compound	space group	case	functional	remark	result	measured
TiPd$_{2}$Ir	Fm$\bar{3}$m, #225	-	optB88-vdW	doubtful: it includes the strain energy of another functional's geometry	enthalpy of formation -0.2 eV per atom	-
MgCuS$_{2}$	P4mm, #99	-	rev-vdW-DF2	-	ρ 3.081 g/cm3; nearest-neighbor distance averaged over all atoms 2.385 angstrom; length of lattice vector a 4.681 angstrom; unit-cell parameter c 11.21 angstrom; average of the 4 shortest interatomic distances from the S site 2.404 angstrom	-
WMoCSi	Pmm2, #25	-0.5% (100) biaxial strain	PBE	-	volume 13 A^3/atom	-
AuCl	P4$_{2}$/ncm, #138	-	PBE+D3(BJ)	-	ρ 7.841 g/cm3; length of lattice vector a 4.278 angstrom	AuCl (I41/amd): density 7.8 g/cm³ (293 K, pycnometry)
Bi$_{4}$AsO$_{4}$Br	C2/m, #12	under 1 GPa	PBEsol	-	volume 19 A^3/atom	-
Fe$_{2}$As	P4/nmm, #129	-	PBEsol	-	enthalpy of formation -0.1 eV per atom	-
KMgP	P4/nmm, #129	-	PBEsol+D3(BJ)	-	electron band mass 0.28 m_0	-
GaAl$_{5}$P$_{6}$	Cm, #8	+1% (100) biaxial strain	PBEsol	-	longest center-to-vertex distance in the Al coordination polyhedron 2.378 angstrom; ε$_{⊥}$ (normal to the (100) plane) -1.027 %	-
L10 MnGa	P4/mmm, #123	-	PW91	-	magnetization M 1.2 μB/atom	-
ZrSi$_{4}$CGe$_{4}$	R3m, #160	under 3 GPa	LDA	-	volume 18 A^3/atom	-
Ge-III	-	-	PET-MAD-S 1.6 (machine-learned potential)	-	Voigt–Reuss–Hill shear modulus 42.20 GPa; modulus of elasticity (Hill average) 101.3 GPa; elastic stiffness constant C$_{11}$ 142.4 GPa; elastic stiffness constant C$_{12}$ 25.95 GPa; elastic stiffness constant C$_{13}$ 28.69 GPa; elastic stiffness constant C$_{33}$ 75.53 GPa	Ge (Fd-3m): shear modulus 56.4 GPa (treated as isotropic solid), Young's modulus 130 GPa
TaMo3N4	R-3m	at 6 GPa	PBE	-	length of lattice vector a 3.075 angstrom; unit-cell parameter c 29.89 angstrom; ρ 10.69 g/cm3; nearest-neighbor distance averaged over all atoms 2.162 angstrom; d$_{min}$(Mo–first shell) 2.163 angstrom; longest center-to-vertex distance in the Mo coordination polyhedron 2.188 angstrom	-
Sn	P4/nmm	+1% uniaxial strain along [001]	WC	-	electronic density of states near the Fermi level (within about 0.4 eV) 0.514 states/eV per atom	-
Fe$_{5}$Ni$_{3}$	C222, #21	-	PBEsol	-	volume 11 A^3/atom	-
SbNbO$_{4}$	Pnna, #52	-	HSE06@PBE	-	calculated band gap 3.9 eV	SbNbO4 (Pna21): band gap 3.12 eV (powder)
WMoTe$_{4}$	P$\bar{6}$m2, #187	+3% biaxial (0001) strain at constant perpendicular cell length	SCAN	-	hole effective mass (harmonic mean over directions) 1.169 m_0	-
TaNb2CN2	Immm	+1% uniaxial strain along [010]	PBE	-	electronic density of states near the Fermi level (within about 0.2 eV) 0.432 states/eV per atom	-
Ag2Al3	P-3m1	-	WC	-	electronic density of states near the Fermi level (within about 0.2 eV) 0.357 states/eV per atom	-
InAlN$_{2}$	P3m1, #156	-	PBE+D3	-	calculated minimum direct band gap 0.916 eV	Al0.5In0.5N (alloy, wurtzite, P63mc): optical gap 2.56 eV (film, sputtered on sapphire, degenerate n-type 10^20-10^21 cm-3, Burstein-Moss shifted)
wurtzite LiF	P6$_{3}$mc, #186	-2% (11$\bar{2}$0) biaxial strain	CHGNet 0.3.0 (machine-learned potential)	-	volume 10 A^3/atom	unstrained LiF (Fm-3m): volume 8.17 Å³/atom (diffraction)
Tl$_{2}$SrPbI$_{6}$	C2/m, #12	-4.5% biaxial (001) strain at constant perpendicular cell length	PBE	-	calculated band gap 2.4 eV	-
C	Fd-3m	-	GW (G0W0@PBE)	-	calculated band gap 5.6 eV	band gap 5.4 eV (diamond, 298 K)
β-quartz SiO$_{2}$	-	uniaxially strained by +0.5% along [0001]	PBE	doubtful	min. optical phonon freq. at Γ (imag. as negative) -54.70 1/cm	-
SbP	-	nanosheet, under an in-plane biaxial strain of +4.5%	r²SCAN+D3(BJ)	doubtful	EA 4.3 eV	-